DFT results

At the r2SCAN+U level, MnF2 (Fd-3m) shows a largest atomic moment of 4.08 μB, a magnetisation of 0.00 T and a lead of parallel spins over the best other order of -29 meV per magnetic atom. When MnF2 (rutile, P42/mnm) is measured, the ordered moment is 5 μB (for Mn).
According to r2SCAN+rVV10, Br2S2V (P-1) has a density of 3.92 g/cm³, an energy above competing phases of 21 meV/atom and a cohesive energy of 3.63 eV/atom.
At the HSE level, CaZnOS (calcium zinc oxysulfide) (P63mc) shows a theoretical band gap of 4.0 eV. As measured, it has a band gap of 4.27 eV (powder, diffuse reflectance).
According to r2SCAN+U+rVV10, Br2Cl4CrMn2 (P21/c) has a density of 3.67 g/cm³.
According to PBEsol+DMFT at 600 K, NaFeO2 (sodium ferrite) (P41212) has a magnetic ions' share of the states at the poorer edge of that gap of 0.0 %.
At the r2SCAN+rVV10 level, CSc2Se (R-3m) shows a density of 4.64 g/cm³, a cohesive energy of 6.12 eV/atom and a states at Fermi level of 0.053 per eV per atom.
According to r2SCAN+U, K3CoF6 (tripotassium hexafluorocobaltate) (P21/c) has a formation energy of -2.7 eV/atom.
At the r2SCAN+rVV10 level, ClRhTe (P63mc) shows a density of 6.34 g/cm³, an energy above competing phases of -38 meV/atom and a cohesive energy of 3.92 eV/atom.
At the GGA-PBE level, Ni2O3 (nickelic oxide) (Pbcn) shows a magnetic moment of 0.0 μB/atom.
At the HSE level, CdGe2O5 (P-1) shows a magnetic moment of 0.0 μB/atom.
At the r²SCAN level, MgMn5As4 (Cm) shows a formation energy of -0.4 eV/atom.
At the r2SCAN+U level, F6FeMgRb (Imma) shows a density of 3.41 g/cm³.
According to r²SCAN, CsNa5S3 (P4/nmm) has a density of 2.50 g/cm³, an energy above competing phases of 4 meV/atom and a cohesive energy of 2.93 eV/atom.
According to r2SCAN+rVV10, Ag3CaPS (F-43m) has a magnetic moment of 0.0 μB/atom.
At the r²SCAN level, H4RbTi (P4/mmm) shows a theoretical least direct gap of 0.25 eV.
According to r²SCAN, WP2 (tungsten diphosphide) (C2/m) has a magnetic moment of 0.0 μB/atom.
According to r²SCAN, BaO6RuTe (P312) has a density of 5.53 g/cm³, an energy above competing phases of -12 meV/atom and a cohesive energy of 4.78 eV/atom.
At the r²SCAN level, Ta2WB2P2 (P63/mmc) shows a magnetic moment of 0.0 μB/atom.
At the r2SCAN+rVV10 level, CoCs2FeSe4 (C2) shows a volume of 31 Å³/atom.
According to r²SCAN, Al8Cr (P-31m) has a density of 3.19 g/cm³, an energy above competing phases of 37 meV/atom, a cohesive energy of 3.63 eV/atom and a states at Fermi level of 0.39 per eV per atom.
According to r2SCAN+U, La3Ni2O9Ta (P-3m1) has a formation energy of -3.0 eV/atom.
According to r²SCAN, H6Mg2Ru (Fm-3m) has a density of 3.59 g/cm³, an energy above competing phases of -94 meV/atom and a cohesive energy of 3.04 eV/atom.
According to HSE06, on the structure from HSE06, Al(CO3)F (P-62c) has an electronic permittivity in HSE06 of 2.10.
At the r²SCAN level, CaRh2Zn3 (P6/mmm) shows a shear modulus of 45 GPa and a Young's modulus of 120 GPa.